Formula & Symmetry & Case & experimental value & Functional & Calculated electronic band gap [eV] \\
\hline
ordered Hg$_{0.4}$Zn$_{0.6}$Se$_{0.6}$Te$_{0.4}$ & No. 8 & (010) surface plane, film 4.2 angstroms in thickness & - & HSE & 2.6 \\
molybdenum niobium vanadium selenide (Mo$_2$NbVSe$_8$) & No. 25 & - & - & HSE06+D3(BJ) & 0.0 \\
niobium vanadium boride (NbVB) & No. 139 & (100) surface plane, film 8.2 angstroms in thickness & - & HSE & 0.0 \\
hafnium germanide (HfGe) & No. 225 & (001) surface plane, film 16.1 angstroms in thickness & bulk HfGe (Pnma): band gap = 0 eV (metallic, no gap) & HSE & 0.0 \\